Within PET-OMat-S (machine-learned potential), NaCl-type AgF is found to have a volume of 16 Å³/atom. In experiments on AgF (Fm-3m), the volume is 14.89 Å³/atom (diffraction). Within GFN1-xTB (tight binding), rhombohedral WMoS₄ (R3m) (remark: doubtful: it relaxed to a cell whose proportions differ from the given one's by over 8%) is found to have a volume of 17 Å³/atom. trigonal CdCu₃S₂Se₂ (P3m1) (P = 8 GPa) was studied in GGA-PBE, where its volume equals 19 Å³/atom. Within MACE-MPA-0 (machine-learned potential), rhombohedral La₂MgMoO₆ (R3̄) is found to have a volume of 13 Å³/atom. Within WC, V2MoRu (Fm-3m) is found to have a volume of 14 Å³/atom. Within PET-MAD-S 1.6 (machine-learned potential), tetragonal In₂AlSbAs₂ (I4̄m2) is found to have a volume of 28 Å³/atom. tetragonal AgVO₂ (P4₁2₁2) was studied in PBE+U, where its volume equals 15 Å³/atom. V4Cr2O9F3 (Amm2) was studied in PBE+U, where its volume equals 11 Å³/atom.